Compound; Space group; Method; Remark; Result; experiment
cubic Laves phase HfFe₂; -; r2SCAN meta-GGA; -; "site magnetic moment (max.) 2.46 μ_B; magnetic polarization J 0.99 T; spin polarization ratio at the Fermi energy (absolute value) 5 %; lowest energy among non-FM spin configurations, referenced to FM 174 meV per magnetic atom"; net moment 1.12 μB/atom (at 4.2 K)
Co2Ge; Pnma; r2SCAN meta-GGA; the magnetic order is undecided; "site magnetic moment (max.) 1.21 μ_B; magnetic polarization J 0.58 T; spin polarization ratio at the Fermi energy (absolute value) 44 %; lowest energy among non-FM spin configurations, referenced to FM 3 meV per magnetic atom"; -
LiCrSi2O6; C2/c; r2SCAN+U; the magnetic order is undecided; "site magnetic moment (max.) 2.40 μ_B; magnetic polarization J 0.00 T; lowest energy among non-FM spin configurations, referenced to FM 0.0 meV per magnetic atom"; LiCrSi2O6 (P21/c): ordered moment 2.06 μB (for Cr, by neutron diffraction)
CuRuO₄; Pnc2, #30; HSE06 hybrid DFT; -; "site magnetic moment (max.) 1.39 μ_B; magnetic polarization J 0.00 T; lowest energy among non-FM spin configurations, referenced to FM -151 meV per magnetic atom"; -
La3Co4Si4; Immm; r2SCAN meta-GGA; -; "site magnetic moment (max.) 1.15 μ_B; magnetic polarization J 0.00 T; spin polarization ratio at the Fermi energy (absolute value) 0.00 %"; -
Ti₃Mn; Fm3̄m, #225; optB86b-vdW; the magnetic order is undecided; "site magnetic moment (max.) 0.90 μ_B; magnetic polarization J 0.32 T; spin polarization ratio at the Fermi energy (absolute value) 14 %; lowest energy among non-FM spin configurations, referenced to FM -2 meV per magnetic atom"; -
Ti₄Ir₃; I4/mmm, #139; r2SCAN meta-GGA; the magnetic order is undecided; "site magnetic moment (max.) 0.17 μ_B; magnetic polarization J 0.07 T; spin polarization ratio at the Fermi energy (absolute value) 16 %; lowest energy among non-FM spin configurations, referenced to FM 1 meV per magnetic atom"; -
V₂Cr₂C₃; Cmcm, #63; r2SCAN meta-GGA; -; "site magnetic moment (max.) 1.47 μ_B; magnetic polarization J 0.00 T; spin polarization ratio at the Fermi energy (absolute value) 0.00 %"; -
Ag2CuRuO4; P2/m; r2SCANh; the magnetic order is undecided; "site magnetic moment (max.) 1.16 μ_B; magnetic polarization J 0.00 T; lowest energy among non-FM spin configurations, referenced to FM -64 meV per magnetic atom"; -
Fe₃Pt₁₃; Amm2, #38; r2SCAN meta-GGA; -; "site magnetic moment (max.) 3.49 μ_B; magnetic polarization J 0.74 T; spin polarization ratio at the Fermi energy (absolute value) 31 %; lowest energy among non-FM spin configurations, referenced to FM 21 meV per magnetic atom"; -
ThMnSi2; Cmcm; r2SCAN meta-GGA; -; "site magnetic moment (max.) 3.04 μ_B; magnetic polarization J 0.00 T; spin polarization ratio at the Fermi energy (absolute value) 0.00 %; lowest energy among non-FM spin configurations, referenced to FM -21 meV per magnetic atom"; -
Zr₄Co₂In₃Sn₂; P2/m, #10; r2SCAN meta-GGA; -; "site magnetic moment (max.) 1.28 μ_B; magnetic polarization J 0.00 T; spin polarization ratio at the Fermi energy (absolute value) 0.00 %; lowest energy among non-FM spin configurations, referenced to FM -58 meV per magnetic atom"; -
ZnCoF6; R-3; r2SCAN+U; -; "site magnetic moment (max.) 0.93 μ_B; magnetic polarization J 0.00 T; lowest energy among non-FM spin configurations, referenced to FM -1 meV per magnetic atom"; -
Sr3Fe2O5; Immm; r2SCAN meta-GGA; -; "site magnetic moment (max.) 3.30 μ_B; magnetic polarization J 0.00 T; lowest energy among non-FM spin configurations, referenced to FM -121 meV per magnetic atom"; ordered moment 2.76 μB (for Fe, 1.4 K, neutron powder diffraction)
Zr₃Cu₂Tl₂; I4/mmm, #139; r2SCAN meta-GGA; -; "site magnetic moment (max.) 0.40 μ_B; magnetic polarization J 0.00 T; spin polarization ratio at the Fermi energy (absolute value) 0.00 %; lowest energy among non-FM spin configurations, referenced to FM -4 meV per magnetic atom"; -
CuMg₂IrO₆; R3, #146; r2SCAN meta-GGA; -; "site magnetic moment (max.) 0.86 μ_B; magnetic polarization J 0.00 T"; -
Zn₂VO₄; P4₁22, #91; r2SCAN meta-GGA; the magnetic order is undecided; "site magnetic moment (max.) 0.80 μ_B; magnetic polarization J 0.16 T; lowest energy among non-FM spin configurations, referenced to FM 1 meV per magnetic atom"; -
NaTi₂O₄; Pnma, #62; r2SCAN meta-GGA; the magnetic order is undecided; "site magnetic moment (max.) 0.35 μ_B; magnetic polarization J 0.16 T; spin polarization ratio at the Fermi energy (absolute value) 100 %; lowest energy among non-FM spin configurations, referenced to FM 3 meV per magnetic atom"; -
ZrCrAs₂; P3̄m1, #164; r2SCAN meta-GGA; -; "site magnetic moment (max.) 3.00 μ_B; magnetic polarization J 0.00 T; spin polarization ratio at the Fermi energy (absolute value) 0.00 %; lowest energy among non-FM spin configurations, referenced to FM -18 meV per magnetic atom"; -
CaLa₄Mo₂O₁₂; P1̄, #2; r2SCAN+U; -; "site magnetic moment (max.) 0.51 μ_B; magnetic polarization J 0.00 T; lowest energy among non-FM spin configurations, referenced to FM -1 meV per magnetic atom"; -
ScMn₄Al₈; I4/mmm, #139; r2SCAN meta-GGA; -; "site magnetic moment (max.) 2.59 μ_B; magnetic polarization J 0.00 T; spin polarization ratio at the Fermi energy (absolute value) 0.00 %; lowest energy among non-FM spin configurations, referenced to FM -23 meV per magnetic atom"; -
FeCo₃Ni₃; R3, #146; r2SCAN meta-GGA; -; "site magnetic moment (max.) 3.00 μ_B; magnetic polarization J 1.58 T; spin polarization ratio at the Fermi energy (absolute value) 66 %; lowest energy among non-FM spin configurations, referenced to FM 118 meV per magnetic atom"; -
Zr₃TaCo₈; R3m, #160; r2SCAN meta-GGA; -; "site magnetic moment (max.) 1.44 μ_B; magnetic polarization J 0.65 T; spin polarization ratio at the Fermi energy (absolute value) 39 %; lowest energy among non-FM spin configurations, referenced to FM 28 meV per magnetic atom"; -
Cs₂CoO₃; Cmce, #64; r2SCAN+U; -; "site magnetic moment (max.) 2.84 μ_B; magnetic polarization J 0.00 T; lowest energy among non-FM spin configurations, referenced to FM -243 meV per magnetic atom"; -
CsGdS₄; P4/nbm, #125; r2SCAN meta-GGA; -; "site magnetic moment (max.) 7.00 μ_B; magnetic polarization J 0.00 T; lowest energy among non-FM spin configurations, referenced to FM -4 meV per magnetic atom"; -
DyCu3Mn4O12; Im-3; r2SCAN meta-GGA; 4f moments left out; "site magnetic moment (max.) 2.71 μ_B; magnetic polarization J 0.62 T; spin polarization ratio at the Fermi energy (absolute value) 100 %; lowest energy among non-FM spin configurations, referenced to FM -85 meV per magnetic atom"; -
NaMnAs; P4/nmm; r2SCAN meta-GGA; -; "site magnetic moment (max.) 3.96 μ_B; magnetic polarization J 0.00 T; lowest energy among non-FM spin configurations, referenced to FM -461 meV per magnetic atom"; ordered moment 4.01 μB (PbFCl type, for Mn, extrapolated to 0 K)
NiPtF₆; R3̄, #148; r2SCAN meta-GGA; -; "site magnetic moment (max.) 1.70 μ_B; magnetic polarization J 0.25 T; lowest energy among non-FM spin configurations, referenced to FM 2 meV per magnetic atom"; saturation moment per atom 0.136 μB (LiSbF6 type, 4.2 K, magnetization vs 1/H)
Cs₅K₄Au; I4/m, #87; r2SCAN meta-GGA; the magnetic order is undecided; "site magnetic moment (max.) 0.03 μ_B; magnetic polarization J 0.01 T; spin polarization ratio at the Fermi energy (absolute value) 11 %"; -
LiCr₂Mo₃O₁₂; P1̄, #2; r2SCAN+U; -; "site magnetic moment (max.) 2.42 μ_B; magnetic polarization J 0.00 T; lowest energy among non-FM spin configurations, referenced to FM -25 meV per magnetic atom"; -
Mg₅VO₆; C2/m, #12; r2SCAN meta-GGA; -; "site magnetic moment (max.) 2.15 μ_B; lowest energy among non-FM spin configurations, referenced to FM -179 meV per magnetic atom"; -
Co(C₆H₆O₂N₄S)₂(NO₃)₂; P1̄, #2; r2SCAN meta-GGA; the magnetic order is undecided; "site magnetic moment (max.) 2.57 μ_B; magnetic polarization J 0.07 T; lowest energy among non-FM spin configurations, referenced to FM 0.0 meV per magnetic atom"; -